[HSE06 hybrid DFT] rhombohedral AlGaN2 (R-3m, no. 166), at 3 GPa: theoretical min. direct gap = 4.394 eV
[r2SCAN+D3(BJ)] rhombohedral NiTe (R-3m, no. 166), +1% uniaxial strain along [1-100]: density of electronic states g(E) within roughly 0.2 eV on either side of the Fermi level = 0.660 states/eV per atom, ⟨vF⟩ = 5.162 10⁵ m/s, energy relative to the unstrained structure = 0.495 meV per atom, applied uniaxial stress (σ > 0 for tension) = 0.734 GPa
[r2SCAN meta-GGA] cubic AuLuNi4 (F-43m, no. 216): density of electronic states g(E) within roughly 0.2 eV on either side of the Fermi level = 0.962 states/eV per atom
[HSE06 hybrid DFT] cubic CuPd2Zn (Fm-3m, no. 225), +0.8% biaxial strain in the (110) plane: theoretical bandgap energy = 0.0 eV
[HSE06 hybrid DFT] cubic Ca3O4Sr (Pm-3m, no. 221) (remark: doubtful: it includes the strain energy of another functional's geometry): alloy formation enthalpy from the Fm-3m parent compounds SrO and CaO = 41.32 meV per atom
[MACE-MPA-0 (machine-learned potential)] tetragonal MoNbRu4Ti2 (P4/mmm, no. 123): volume = 15 A^3/atom
[r2SCAN meta-GGA] alpha-cristobalite GaO4P: theoretical min. direct gap = 5.360 eV [experimental value: GaO4P (P3121): band gap = 7.1 eV]
[DFT (PBEsol)] orthorhombic In6PSb5 (C222, no. 21), +2.25% shear strain between [100] and [010]: energy relative to the unstrained structure = 1.398 meV per atom, stress in shear = 0.626 GPa
[SevenNet-0 (machine-learned potential)] trigonal AlF6HgRb (P312, no. 149): volume = 18 A^3/atom
[r2SCAN+rVV10] A15 Nb3Pt: formation energy per atom = -0.4 eV/atom
[DFT (PBEsol)] orthorhombic Cu2GaY2 (Cmmm, no. 65): Debye temperature (elastic) = 261.1 K
[r2SCAN meta-GGA] tetragonal InNiPt2 (P4/mmm, no. 123): D_calc = 15.43 g/cm3, avg. NN distance rNN = 2.763 angstrom, a = 3.976 angstrom, length of lattice vector c = 3.838 angstrom, ⟨d⟩ from the Ni site to its 12 NNs = 2.779 angstrom
[DFT (PBEsol)] monoclinic AlAs2Ga4Sb3 (Cm, no. 8): Debye temperature (elastic) = 286.8 K
[PET-OMAD-S (machine-learned potential)] tetragonal Al2P4SnZn (I-42m, no. 121): K0 = 77 GPa
[rVV10] BaBi2O4 (C2/m), +2.4% biaxial strain in the (100) plane, other dimensions held: energy relative to the unstrained structure = 5.764 meV per atom, average in-plane stress (tensile positive) = 1.855 GPa
[DFT (PBEsol)] monoclinic AlAsGa2In4Sb6 (Cm, no. 8): formation energy per atom = -0.1 eV/atom